Calculated properties

We ran r2SCAN on the ZnCdO2 (110) surface (P4/mmm) (slab thickness = 4.6 Å) and found that its calculated direct gap Eg,dir is 2.111 eV.
We ran HSE06@PBE on an isolated sheet of HfZrSSe3 (Pm) (2-layer stack) and found that its calculated direct gap Eg,dir is 1.306 eV.
When the wurtzite GaP (11-20) surface (slab thickness = 9.7 Å) is calculated with PBEsol, the calculated direct gap Eg,dir is 1.820 eV. As measured, GaP (P63mc) has a band gap of 2.19 eV (nanostructure, film, 10 K, photoluminescence excitation).
We ran r2SCAN on the KYS2 (11-20) surface (R-3m) (slab thickness = 4.1 Å) and found that its calculated direct gap Eg,dir is 3.554 eV.
When the Al3As2Bi (100) surface (I-4m2) (slab thickness = 10.4 Å) is calculated with RPBE (remark: doubtful: the gap is so narrow that the bands may be crossed or inverted), the calculated direct gap Eg,dir is 0.842 eV.
We ran PBE0@PBE on the MgCd3O4 (010) surface (Amm2) (slab thickness = 13.0 Å) and found that its calculated direct gap Eg,dir is 2.279 eV.
We ran PBE on alpha-PbO2-type GeO2 (Pbcn) and found that its calculated direct gap Eg,dir is 1.870 eV. Experiment gives GeO2 (rutile, P42/mnm) a band gap of 4.6 eV.
We ran HSE06@PBE on the HgZnSSe (11-20) surface (P3m1) (slab thickness = 4.1 Å) and found that its calculated direct gap Eg,dir is 3.028 eV.
We ran PBE on the SiSn (10-10) surface (P63mc) (H-capped slab of thickness 7.3 Å) and found that its calculated direct gap Eg,dir is 1.035 eV.
When YZnAsO (P4/nmm) is calculated with PBEsol, the calculated direct gap Eg,dir is 1.148 eV. As measured, it has a band gap of 1.9 eV (optical).
When the LiAlF4 (110) surface (P-43m) (slab thickness = 8.8 Å) is calculated with HSE06@PBE, the calculated direct gap Eg,dir is 8.980 eV.
We ran HSE06@PBE on the HfO2 (100) surface (P42/nmc) (slab thickness = 7.1 Å) and found that its calculated direct gap Eg,dir is 5.658 eV. In experiments on bulk HfO2 (phase not stated), the smallest direct gap is 5.9 eV.
When SnSi3C4 (P3m1) is calculated with HSE06, the calculated direct gap Eg,dir is 3.552 eV.
We ran PBE0 on MgCdHg3S5 (Imm2) and found that its calculated direct gap Eg,dir is 1.978 eV.
When Bi2OS2 (P4/nmm) is calculated with HSE06@PBE, the calculated direct gap Eg,dir is 1.237 eV. Experimentally, it has an optical gap of 0.99 eV (from a Tauc plot that assumes a direct transition, at an unstated temperature, by diffuse reflectance, on a powder).
We ran r2SCAN+D3(BJ) on the Mg2SnSiN4 (100) surface (I-4) (slab thickness = 4.7 Å) and found that its calculated direct gap Eg,dir is 1.336 eV.
We ran PBE0@PBE on a sheet of MoSTe (Cm) (1 layer) and found that its calculated direct gap Eg,dir is 2.591 eV.
When the wurtzite CdTe (11-20) surface (slab thickness = 6.9 Å) is calculated with HSE06@PBE, the calculated direct gap Eg,dir is 2.552 eV. When CdTe (P63mc) is measured, the band gap is 1.47 eV (film, UV-Vis absorption).
We ran PBEsol on an isolated sheet of 2H-WTe2 (P63/mmc) (4-layer stack) and found that its calculated direct gap Eg,dir is 1.026 eV.
When the B2 RbCl (110) surface (slab thickness = 16.5 Å) is calculated with HSE06@PBE, the calculated direct gap Eg,dir is 5.575 eV. As measured, bulk RbCl (Fm-3m) has a band gap of 8.29 eV.
We ran HSE06@PBE on the Ga3As2Sb (100) surface (Imm2) (slab thickness = 6.2 Å) and found that its calculated direct gap Eg,dir is 1.204 eV.
We ran PBEsol on the HfZrO4 (001) surface (P21/c) (slab thickness = 8.0 Å) and found that its calculated direct gap Eg,dir is 3.397 eV.
We ran GLLB-SC on an isolated sheet of MoSeTe (P63mc) (2-layer stack) and found that its calculated direct gap Eg,dir is 0.935 eV.
When the Li2TaNbO6 (11-20) surface (R-3) (slab thickness = 10.4 Å) is calculated with HSE06@PBE (remark: doubtful: the cells may differ in a second way, such as a distortion that only some of them made, so their differences needn't come from the stated change), the calculated direct gap Eg,dir is 5.140 eV.